First-principles data

According to PBE+U, Sr2MnFeO5 (Fmmm) has an a-axis lattice constant of 7.782 Å, a b of 7.887 Å and a cell length c of 16.46 Å.
At the GGA-PBEsol level, In4GaP5 (R3m) shows a density of 4.666 g/cm³, a mean distance to the closest neighbouring atom of 2.485 Å, an a-axis lattice constant of 4.096 Å, a cell length c of 50.26 Å and an average distance from the P site to its 4 nearest neighbors of 2.510 Å.
At the PET-MAD-S 1.6 (machine-learned potential) level, Sn2P (I4_1/amd) (+2.25% biaxial strain in the (001) plane, other dimensions held) shows a strain energy Es of 9.555 meV atom⁻¹ and a mean in-plane stress σ∥ (positive = tensile) of 2.754 GPa.
At the HSEsol level, Yb2Ti2O7 (Fd-3m) (+1.5% biaxial strain in the (001) plane) (remark: 4f levels left out) shows a calculated min. direct gap of 3.979 eV.
At the GGA-PBEsol level, Hg5Se4Te (I-4m2) (-1% uniaxial strain along [001]) shows a strain energy Es of 0.184 meV atom⁻¹ and a stress along the uniaxial loading direction (positive for tension) of -0.188 GPa.
At the PBE+D3(BJ) level, In3GaSe3S (P3m1) (-3% biaxial strain in the (0001) plane) shows a lattice strain Δd/d0 of the (0001) planes of 1.768 %.
At the GGA-PBE level, ZnNaAgSnSe4 (C2) (at 2 GPa) shows an average volume per atom of 25 A^3/atom.
Experimentally, BiTeCl (P63mc) has a band gap of 0.7 eV (polar hexagonal layered, optical spectroscopy). At the GW (G0W0@PBE) level, BiTeCl (P63mc) shows a calculated electronic band gap of 1.8 eV.
According to GGA-PBEsol, AlN (+1.6% uniaxial strain along [11-20]) has a strain energy Es of 2.520 meV atom⁻¹ and a stress along the uniaxial loading direction (positive for tension) of 4.870 GPa.
At the GGA-PBEsol level, Zn4SSe3 (Pm) shows a calculated min. direct gap of 1.377 eV.
According to GGA-PBE, orthorhombic perovskite BaTiO3 (+2% biaxial strain in the (010) plane) has a strain energy Es of 8.618 meV atom⁻¹ and a mean in-plane stress σ∥ (positive = tensile) of 4.757 GPa.
When SiC (alpha, P63mc) is measured, the shear modulus is 180 GPa (ceramic, 298 K, sintered, nearly fully dense, B and C sintering aids). When SiC (phase not stated) is measured, the Young's modulus is 440 GPa (ceramic, highly dense), the Knoop hardness is 2500 kgf/mm² (CVD) and the longitudinal speed of sound is 12.5 km/s (macroscopically isotropic). When SiC (α, P63mc) is measured, the Poisson's ratio is 0.168. According to PET-OMAD-S (machine-learned potential), SiC (P3m1) has a Voigt–Reuss–Hill shear modulus of 177.4 GPa, a Young's modulus E in the Hill approximation of 416.5 GPa, an energy relative to the P63mc phase of 1.07 meV atom⁻¹, a Poisson's ratio (Hill) of 0.174, a theoretical Vickers hardness (Hv, empirical model) of 26.79 GPa and a speed of sound (longitudinal, polycrystalline) of 11.82 km/s.
At the GGA-PBEsol level, Ti2GaAl (Cmmm) (-0.75% biaxial strain in the (100) plane) shows an electronic DOS in a window of about ±0.2 eV centered on the Fermi energy of 0.833 states/eV per atom, a Fermi velocity averaged over the Fermi surface of 3.283 10⁵ m/s, a strain energy Es of 1.807 meV atom⁻¹ and a mean in-plane stress σ∥ (positive = tensile) of -1.825 GPa.
At the LDA level, Zr3N4 (I-43d) shows a frequency of the lowest Γ-point optical mode (negative values denote imaginary frequencies) of 46.43 cm^-1.
As measured, unstrained BN (F-43m) has a volume of 5.91 Å³/atom (diffraction). According to non-SCC DFTB (tight binding), wurtzite BN (+0.8% biaxial strain in the (10-10) plane) has an average volume per atom of 6 A^3/atom.
According to GGA-PBEsol, RuNbO4 (Cmmm) (remark: doubtful: it includes the strain energy of another functional's geometry) has a formation enthalpy of -1.9 eV/atom.
At the LDA level, CdTiPAs (R3m) (+2% biaxial strain in the (0001) plane) shows a calculated min. direct gap of 0.957 eV.
At the GGA-PBEsol level, ZrTiSn2 (Pmn21) (-2.25% biaxial strain in the (010) plane, other dimensions held) shows a strain energy Es of 16.63 meV atom⁻¹ and a mean in-plane stress σ∥ (positive = tensile) of -5.947 GPa.
At the PBE+SOC level, TaCdSe2 (P-6m2) shows a calculated electronic band gap of 0.0 eV.
According to PBE0, Sn3ZnO4 (C2/m) has a calculated min. direct gap of 2.229 eV.
According to LDA, Re4S3Te5 (P3m1) has a calculated electronic band gap of 0.0 eV.
At the GGA-PBEsol level, Si2GeN4 (P2_1/m) shows an a-axis lattice constant of 7.742 Å, a b of 2.965 Å, a cell length c of 7.774 Å, a density of 3.958 g/cm³, a mean distance to the closest neighbouring atom of 1.748 Å and a conventional-cell β of 119.6 deg.
Experiment gives unstrained BP (zinc blende, F-43m) a highest zone-centre phonon of 794 cm⁻¹ (300 K, Raman scattering). According to GGA-PBE, wurtzite BP (+1% biaxial strain in the (0001) plane) (remark: without LO-TO splitting) has a highest Γ-point phonon frequency of 780 cm^-1.
According to GGA-PBE, ZrSiC2 (P6_3mc) (remark: without LO-TO splitting) has a highest Γ-point phonon frequency of 784 cm^-1.
At the PET-MAD-S 1.6+D3(BJ) (machine-learned potential) level, GaBNAs (P-6m2) shows a second-order elastic constant C44 of 3.85 GPa and a Poisson's ratio (Hill) of 0.269.
According to PET-MAD-S 1.6 (machine-learned potential), MgCuNCl (I-4m2) has an average volume per atom of 13 A^3/atom.
According to GGA-PBEsol, PbSi5 (P3m1) (-2.4% uniaxial strain along [0001]) has an average lateral strain of 0.549 %.
According to PBE+U, Cs4MnPd3F12 (R-3m) has a calculated k-mesh bandgap (can be wider than the actual bandgap, values under 0.1 eV given as 0) of 0.99 eV.
In experiments on unstrained HfS2 (P-3m1), the band gap is 1.96 eV. According to PBE0, 1T-HfS2 (P-3m1) (+1.5% biaxial strain in the (0001) plane) has a calculated electronic band gap of 2.5 eV.
According to GW (G0W0@PBE), GeSi3O8 (C2/m) (at 6 GPa) has a calculated electronic band gap of 6.9 eV.
According to MACE-MPA-0 (machine-learned potential), Ag2TaNbO6 (C2) has an average volume per atom of 17 A^3/atom.
At the GGA-PBE level, SnSiO4 (C2) (remark: doubtful) shows a hole effective mass (harmonic mean over directions) of 4.996 mₑ.